DFT results

When tetragonal Pb2CaSbBr2Cl (P4/mmm, No. 123) is calculated with PET-OMAD-S (machine-learned potential), the lowest ω_opt(Γ) (< 0 if imaginary) is 19.79 cm^-1.
When hexagonal TaRu2 (P-6m2, No. 187) is calculated with PET-OMAD-S (machine-learned potential), the K0 is 261 GPa.
When trigonal In2Al4N3As3 (P3m1, No. 156) is calculated with r2SCAN, the DOS near EF (about ±0.4 eV) is 0.069 states/eV per atom.
We ran AK13 on hexagonal ordered Ba0.875Sr0.125O (P-6m2, No. 187) and found that its electron effective mass is 0.64 mₑ.
When tetragonal Sc2AlN3 (I4/mmm, No. 139) is calculated with HSE06, the average volume per atom is 10.5 A^3/atom.
We ran HSE06+BSE on rhombohedral Sc2ZnGeO6 (R3, No. 146) (shear strain of +3.6% between the [11-20] and [1-100] directions) and found that its real part of the complex refractive index at 589 nm with excitonic effects is 2.130.
Experiment gives MnRh2Sn (Fm-3m) a volume of 15.27 Å³/atom (diffraction). We ran optPBE-vdW on Heusler MnRh2Sn (Fm-3m, No. 225) and found that its average volume per atom is 15.7 A^3/atom.
When orthorhombic GaB2As3 (Imm2, No. 44) is calculated with r2SCANh, the calculated Eg is 1.20 eV.
When tetragonal Mg4RhCu3 (P4/mmm, No. 123) is calculated with r2SCAN, the phonon resistivity ρph perpendicular to c at T = 300 K is 7.698 uOhm cm, the c-axis resistivity due to electron-phonon scattering at 300 K is 9.008 uOhm cm, the λe-ph is 0.298 and the conduction-electron mean free path at 300 K is 12.61 nm.
We ran HSEsol on MgYPt4 (F-43m) and found that its DOS near EF (about ±0.2 eV) is 0.344 states/eV per atom, its isotropic shear modulus μ (Hill approximation) is 68.22 GPa, its E_Hill is 182.7 GPa, its C11 is 257.1 GPa, its C12 is 155.0 GPa and its C44 is 82.84 GPa.
We ran vdW-DF2 on monoclinic YAgSe2 (P2/m, No. 10) (remark: doubtful: it includes the strain energy of another functional's geometry) and found that its formation energy from the elements is -1.26 eV per atom.
When cubic ZrRuNiAl (F-43m, No. 216) is calculated with LDA, the formation energy from the elements is -0.61 eV per atom.
We ran r2SCAN on orthorhombic HfV3N2 (Amm2, No. 38) (in the HfZr3N2 lattice) (remark: doubtful) and found that its calculated Eg is 0.00 eV.
As measured, unstrained MgO (Fm-3m) has a band gap of 7.83 eV. We ran HSE06 on trigonal MgO (P3m1, No. 156) (in the ZnO lattice) and found that its calculated Eg is 5.24 eV.
When cubic Ir3Co (Pm-3m, No. 221) (in the Ir3Rh lattice) is calculated with PBEsol, the lowest ω_opt(Γ) (< 0 if imaginary) is 99.25 cm^-1.
When TaV2C2 (R-3m) is calculated with r2SCAN, the a-axis length is 3.019 Å, the lattice parameter c is 21.02 Å, the theoretical density is 9.208 g/cc and the mean nearest-neighbor separation is 2.062 Å.
We ran TPSS on tetragonal Nb2Pd (P4/nmm, No. 129) and found that its formation energy from the elements is -0.21 eV per atom.
When trigonal Sc3TiSn2N2 (P3m1, No. 156) is calculated with MS2, the calculated Eg is 0.00 eV.
We ran PBEsol on triclinic CuAl7 (P-1, No. 2) (in the AgAl7 lattice) and found that its DOS near EF (about ±0.2 eV) is 0.361 states/eV per atom.
Experimentally, CuGaSe2 (chalcopyrite, I-42d) has a density of 5.56 g/cm³. When hexagonal CuGaSe2 (P6_3/mmc, No. 194) is calculated with r2SCAN, the theoretical density is 5.321 g/cc, the mean nearest-neighbor separation is 2.334 Å, the a-axis length is 3.804 Å, the lattice parameter c is 14.51 Å and the ⟨dNN⟩ (Se site, 4-fold coordination) is 2.507 Å.
Measurements on unstrained PbO2 (P42/mnm) find a volume of 13.88 Å³/atom (diffraction). We ran r2SCAN on tetragonal PbO2 (I4/m, No. 87) (uniaxial strain ε = -4.5% along [110]) and found that its average volume per atom is 17.2 A^3/atom.
We ran r2SCAN+SOC on orthorhombic BaRu2P2 (Fmmm, No. 69) and found that its average volume per atom is 19.9 A^3/atom.
When monoclinic Pb3CdSn2S6 (C2/m, No. 12) is calculated with PBEsol, the isotropic shear modulus μ (Hill approximation) is 26.29 GPa, the E_Hill is 67.66 GPa, the Poisson's ratio (Voigt–Reuss–Hill average) is 0.287, the polycrystalline longitudinal sound velocity is 3.638 km/s and the transverse sound velocity vt of the polycrystalline aggregate is 1.988 km/s.
When tetragonal LaCr2Si2C (P4/mmm, No. 123) is calculated with PBEsol, the lowest ω_opt(Γ) (< 0 if imaginary) is 165.1 cm^-1.
Experimentally, unstrained Ga2O3 (β, C2/m) has a smallest direct gap of 4.9 eV (ARPES). We ran HSE06 on beta-Ga2O3 (C2/m) (-2.4% uniaxial strain along [100]) and found that its calculated direct gap Eg,dir is 4.214 eV.
When rhombohedral SrPtZn2 (R-3m, No. 166) is calculated with r2SCAN, the theoretical density is 7.808 g/cc, the mean nearest-neighbor separation is 2.711 Å, the a-axis length is 4.358 Å, the lattice parameter c is 16.04 Å and the ⟨dNN⟩ (Zn site, 6-fold coordination) is 2.629 Å.
When monoclinic ordered Al0.5Sc0.5N (C2/m, No. 12) (under biaxial strain of +1.5% in the (100) plane) is calculated with r2SCAN-L, the average volume per atom is 10.2 A^3/atom.
We ran r2SCAN on orthorhombic TiV2RuN2 (Imm2, No. 44) and found that its λe-ph is 0.531 and its conduction-electron mean free path at 300 K is 2.470 nm.
We ran r2SCAN on orthorhombic ordered Mg0.75Hg0.25S (Cmmm, No. 65) (shear strain of +5.4% between the [100] and [010] directions) and found that its energy relative to the unstrained structure is 7.901 meV atom⁻¹ and its shear stress is 2.513 GPa.
When Al3ZnIn2 (P4/mmm) is calculated with rMS-RPBEl (remark: doubtful), the DOS near EF (about ±0.2 eV) is 0.424 states/eV per atom.
When rhombohedral PbMgSe2 (R3m, No. 160) is calculated with rVV10, the Debye temperature from elastic constants is 155.4 K.
We ran PBEsol on cubic Ti2WCu (Fm-3m, No. 225) and found that its average volume per atom is 14.6 A^3/atom.